formula	symmetry	system	functional	average volume per atom [Å³/atom]	lab value
PbSb2O6	P-31m	-	PBEsol	14.6	volume 14.54 Å³/atom (diffraction)
Ni3 Si1	Pm-3m	biaxial ε_∥ = +1%, (110) plane	PBEsol	10.5	-
Al1 Cu3 Ga1 Hf2 Ni1	P3m1	-	PBEsol	14.6	-
elpasolite Cs2KGaF6	-	-	PET-OMat-S+D3(BJ) (machine-learned potential)	18.6	-